Computed values

Within TPSS, ordered In₀.₅Ga₀.₅As in R-3m, No. 166 (+1.6% equibiaxial strain in (0001)) is found to have a theoretical E_g of 0.00 eV. When In0.5Ga0.5As (alloy) is measured, the band gap is 0.8 eV (polycrystal, 100 K, direct, n = 5e16 to 2.5e18 cm-3, photoconductivity).
Nb₅TaAs₂P₄ in Imm2, No. 44 (-0.5% equibiaxial strain in (001)) was studied in GGA-PBEsol, where its theoretical E_g equals 0.00 eV.
Y₃LaO₆ in R3, No. 146 (-0.5% equibiaxial strain in (0001)) was studied in HSE06@PBE, where its theoretical E_g equals 5.98 eV.
AlN was studied in GW (G0W0 from PBE), where its theoretical E_g equals 5.65 eV. Experimentally, it has a band gap of 6.2 eV (adamantine, 300 K).
InN was studied in HSE, where its theoretical E_g equals 0.55 eV. In the lab, it shows a band gap of 0.7 eV (photoluminescence).
ReAg2Cl6 in R-3 was studied in GGA-PBE, where its theoretical E_g equals 0.76 eV.
Within GW (G0W0 from PBE), wurtzite GaAs ([11-20] axis strained uniaxially by -1.5%) is found to have a theoretical E_g of 1.35 eV. Experimentally, unstrained GaAs (phase not stated) has a band gap of 1.43 eV (E0 gap).
SnZrS₃Se in P3m1, No. 156 (+1.5% equibiaxial strain in (0001)) was studied in HSE06@PBE, where its theoretical E_g equals 1.39 eV.
PbCsBr₂Cl in P4/mmm, No. 123 (+1% equibiaxial strain in (110)) was studied in HSE, where its theoretical E_g equals 1.95 eV. In experiments on unstrained PbCsBr2Cl (alloy, Pnma), the band gap is 2.59 eV.
Within PBE+U+SOC, Ti₂LaCaO₆ in Fm-3m, No. 225 (at 3 GPa) is found to have a theoretical E_g of 0.00 eV.
α-quartz SiO2 in P3121 (at 5 GPa) was studied in GGA-PBEsol, where its theoretical E_g equals 6.01 eV. Experiment gives SiO2 (quartz, P3121) at ambient pressure a band gap of 9.0 eV (approximate).
ordered GeS₀.₂₅Se₀.₇₅ in Pm, No. 6 was studied in GW (G0W0 from PBEsol), where its theoretical E_g equals 1.34 eV. Experiment gives GeS0.25Se0.75 (alloy, Pnma) a band gap of 1.27 eV (nanostructure, diffuse reflectance).
zincblende SiC ([001] axis strained uniaxially by -1.2%) was studied in GW (G0W0 from LDA), where its theoretical E_g equals 2.11 eV. Measurements on unstrained SiC (β (cubic, diamond-type), F-43m) find a band gap of 2.2 eV.
Within HSE06@PBE, GaP in R-3m, No. 166 (+1% equibiaxial strain in (11-20)) is found to have a theoretical E_g of 1.32 eV. When unstrained GaP (F-43m) is measured, the band gap is 2.24 eV (300 K).
α-cristobalite-like CO₂ was studied in GGA-PBEsol, where its theoretical E_g equals 6.49 eV.
TaBiPb₂O₆ in Fm-3m, No. 225 was studied in GGA-PBE, where its theoretical E_g equals 0.34 eV.
GeSi₅ in P2/m, No. 10 (constrained to the SnSi₅ lattice) was studied in HSE, where its theoretical E_g equals 1.24 eV.
NbCl₂Br₂ in Cm, No. 8 (at 3 GPa) was studied in PBE0@PBE, where its theoretical E_g equals 2.34 eV.
Within GGA-PBEsol, a sheet of Bi2Te3 (-0.5% biaxial strain in its plane) is found to have a theoretical E_g of 1.00 eV.
CrRe₂ in P-3m1, No. 164 (+2.4% biaxial (10-10) strain at constant perpendicular cell length) was studied in GGA-PBE, where its theoretical E_g equals 0.00 eV.
Within RPBE, ordered Al₀.₇₅In₁.₂₅O₃ in P1, No. 1 is found to have a theoretical E_g of 1.84 eV.
Within HSE06@PBE, a sheet of MoSe2 (on the lattice of MoS2) is found to have a theoretical E_g of 1.82 eV.
Within GGA-PBE, CuRuPCl in Pmm2 is found to have a theoretical E_g of 0.00 eV.
Within r²SCAN, Mg2PH in P-6m2 (at 6 GPa) is found to have a theoretical E_g of 1.55 eV.